Computed values

Compound & Symmetry & Case & Functional & Volume [Å³ per atom] & experimental value \\
\hline
Ga3AlBi3As & Pm & - & PBEsol & 29.4 & - \\
trigonal Ga2Al2N3P & P3m1, #156 & +1.6% (0001) biaxial strain & LDA & 12.8 & - \\
cubic VInF3 & Pm-3m, #221 & -1% (111) biaxial strain & PBEsol+U & 14.4 & - \\
trigonal Hf2ReS3Te3 & P3m1, #156 & - & rVV10 & 25.5 & - \\
rhombohedral SnGeSSe & R3m, #160 & under 0.5 GPa pressure & SCAN+rVV10 & 23.6 & - \\
zinc-blende aluminum antimonide & - & - & PET-OMAD-S (machine-learned potential) & 29.1 & volume 28.86 Å³/atom (diffraction) \\
rhombohedral LiMgH3 & R3c, #161 & - & PBEsol & 9.2 & - \\
Ti6Al2C & Fm-3m & - & r2SCAN+D3(BJ) & 15.2 & - \\
hexagonal MgNiP & P63/mmc, #194 & - & r²SCAN & 14.7 & - \\
orthorhombic CeCoSi3 & Fmm2, #42 & - & r2SCAN+rVV10 & 15.8 & - \\
hexagonal AlB2 (aluminum diboride) & P6/mmm, #191 & uniaxial strain ε = -1.2% along [11-20] & SG4 & 8.3 & - \\
Ruddlesden–Popper Sr3Ti2O7 & I4/mmm & - & PBEsol & 12.8 & volume 12.92 Å³/atom (diffraction) \\